Simulation summary

Task: estimate the GGA-PBEsol result for Rb2PbSnIBr5 (space group Pmmm).
Answer: atomic volume 40.5 Å³ per atom

Task: estimate the AM05 result for Co4GeSi3 (space group R3, #146) (at a pressure of 3 GPa).
Answer: atomic volume 10.6 Å³ per atom

Q: What does PBE+U give for Cr2Sb2Fe2O9 (space group P21/c, #14)?
A: The atomic volume is 13.7 Å³ per atom.

Q: What does GFN1-xTB (tight binding) give for AlGa3N4 (space group Pm, #6) (-2.25% isotropic strain within the (001) plane)?
A: The atomic volume is 12.4 Å³ per atom.

Q: What does PBE+D3(BJ) give for SnCuO2 (space group P4mm, #99) (at a pressure of 2 GPa)?
A: The atomic volume is 14.2 Å³ per atom.

Task: estimate the rigid-ion Morse (force field) result for CoNi3O4 (space group P2/m).
Answer: atomic volume 9.3 Å³ per atom

Experiment gives TiN (Fm-3m) a volume of 9.49 Å³/atom (diffraction).
Q: What does r²SCAN give for rock-salt TiN (space group Fm-3m)?
A: The atomic volume is 9.5 Å³ per atom.

Task: estimate the GGA-PBE result for AlGaN2 (space group Cm, #8) (+2.4% isotropic strain within the (001) plane).
Answer: atomic volume 11.5 Å³ per atom